Simulation summary

Task: estimate the r2SCAN meta-GGA result for trigonal Ge12Si3Sn (P3m1) (+1.5% biaxial strain in the (0001) plane).
Answer: E_strained − E_unstrained 5.545 meV/atom and average in-plane normal stress (+ tensile, − compressive) 2.532 GPa

Q: What does optB86b-vdW give for Ba3Mg2As4 (C2/m) (at 4.5 GPa)?
A: The calculated energy gap is 0.0 eV.

Q: What does rVV10 give for trigonal PtSSnTe3 (P3m1) (-1% uniaxial strain along [11-20])?
A: The cell volume per atom is 27 Å³ per atom.

Task: estimate the HISS result for orthorhombic Ga3La2Pt (Imm2).
Answer: calculated energy gap 0.0 eV

Task: estimate the DFT (PBEsol) result for hexagonal HTeY (P63/mmc).
Answer: cell volume per atom 19 Å³ per atom

Q: What does DFT (PBEsol) give for dhcp Pd (P63/mmc)?
A: The transverse elastic wave velocity in the polycrystal is 2.016 km/s and the Debye temperature from elastic constants is 277.4 K.
When Pd (Fm-3m) is measured, the Debye temperature is 274 K (compiled low-temperature limit). When Pd (fcc, Fm-3m) is measured, the transverse speed of sound is 1900 m/s, or 1.9 km/s.

Q: What does DFT (PBEsol) give for K3La2TbS6 (C2/m)?
A: The polycrystalline P-wave velocity is 4.444 km/s, the transverse elastic wave velocity in the polycrystal is 2.565 km/s and the Debye temperature from elastic constants is 281.9 K.

Task: estimate the Stillinger-Weber (force field) result for orthorhombic CdSeTe3Zn3 (Amm2) (+1% biaxial strain in the (010) plane).
Answer: E_strained − E_unstrained 1.604 meV/atom and average in-plane normal stress (+ tensile, − compressive) 0.917 GPa

Q: What does PET-OMAD-S (machine-learned potential) give for trigonal MgTe3Zn2 (P3m1)?
A: The cell volume per atom is 30 Å³ per atom.

Task: estimate the DFT (PBEsol) result for tetragonal Ge2NiRuSr (I-4m2) (+1.5% biaxial strain in the (001) plane) (remark: without LO-TO splitting).
Answer: highest Γ-point phonon frequency 276 1/cm

Task: estimate the DFT (PBEsol) result for rhombohedral Cl6NiSr (R-3m) (remark: without LO-TO splitting).
Answer: highest Γ-point phonon frequency 338 1/cm

Task: estimate the DFT (PBEsol) result for rhombohedral CaF6Re (R-3).
Answer: a-axis lattice constant 5.878 angstrom, c-axis length 14.52 angstrom, density ρ 3.903 g/cm^3, nearest-neighbor distance averaged over all atoms 1.989 angstrom, shortest Re–neighbor distance in the first coordination shell 1.953 angstrom and maximum first-shell Re–neighbour separation r_max 1.953 angstrom

Q: What does r2SCAN meta-GGA give for InSbTe2 (P4/mmm)?
A: The a-axis lattice constant is 4.445 angstrom, the c-axis length is 6.267 angstrom, the density ρ is 6.596 g/cm^3 and the nearest-neighbor distance averaged over all atoms is 3.134 angstrom.

Q: What does HSE03 give for trigonal Ag2BaSeTe (P3m1)?
A: The calculated energy gap is 1.2 eV.

Task: estimate the r2SCAN meta-GGA result for tetragonal Ge3LaRh (I4mm).
Answer: cell volume per atom 20 Å³ per atom

Q: What does HSE06 hybrid DFT give for orthorhombic AlAsBSb (Pmm2) (+4.5% uniaxial strain along [001], other dimensions held)?
A: The DOS near E_F (about ±0.2 eV) is 0.025 states/eV per atom.

Q: What does rVV10 give for rhombohedral MoS6V2 (R-3)?
A: The K_0 is 50 GPa.

Task: estimate the DFT (PBEsol) result for orthorhombic Ag5Co (Cmmm) (remark: not the ground state).
Answer: cell volume per atom 16 Å³ per atom

Q: What does DFT-LDA give for monoclinic Cl4Cs2InTl (P2/m)?
A: The cell volume per atom is 34 Å³ per atom.

Q: What does DFT (PBEsol) give for tetragonal AuPd2V (P4/mmm)?
A: The Debye temperature from elastic constants is 308.9 K.

Q: What does MACE-MPA-0 (machine-learned potential) give for hexagonal Ag3Nb4 (P6/mmm)?
A: The cell volume per atom is 18 Å³ per atom.

Q: What does PET-MAD-S 1.6+D3(BJ) (machine-learned potential) give for Ba3RaF8 (Pm-3m)?
A: The K_0 is 61 GPa.

Q: What does PET-OMAD-S (machine-learned potential) give for orthorhombic AuBiCsLi (Ama2)?
A: The cell volume per atom is 35 Å³ per atom.

Task: estimate the r2SCAN meta-GGA result for rhombohedral As2CuHf (R-3m).
Answer: calculated energy gap 0.0 eV

Task: estimate the PET-OMAD-S (machine-learned potential) result for rhombohedral Cd4MgTe5 (R-3m).
Answer: heat of formation -0.4 eV/atom

Task: estimate the HSE06 hybrid DFT result for tetragonal AlTiY (P4/nmm).
Answer: DOS near E_F (about ±0.2 eV) 0.703 states/eV per atom

Task: estimate the DFT (PBEsol) result for Rh3Pt3Au2Zn4 (I4/mmm) (-2.4% uniaxial strain along [001]) (remark: without LO-TO splitting).
Answer: highest Γ-point phonon frequency 245 1/cm

Q: What does PET-MAD-S 1.6 (machine-learned potential) give for SrCa3Ag6Al2 (R3m)?
A: The cell volume per atom is 22 Å³ per atom.

Task: estimate the MACE-MPA-0 (machine-learned potential) result for tetragonal As4MgSn2Zn (I-4).
Answer: K_0 56 GPa

Task: estimate the r2SCAN meta-GGA result for LiFeF4 (Cmmm) (+1.6% uniaxial strain along [100], other dimensions held).
Answer: maximum zone-centre vibrational frequency of the computational cell 530.7 1/cm, largest atomic spin magnetic moment 4.123 Bohr magnetons, E_strained − E_unstrained 1.486 meV/atom and stress along the uniaxial loading direction (positive for tension) 2.678 GPa

Q: What does r2SCAN meta-GGA give for CdO (F-43m)?
A: The cell volume per atom is 17 Å³ per atom.
In the lab, CdO (Fm-3m) shows a volume of 12.94 Å³/atom (diffraction).

Q: What does AM05 give for Mg4Co (I4/m)?
A: The DOS near E_F (about ±0.2 eV) is 0.425 states/eV per atom.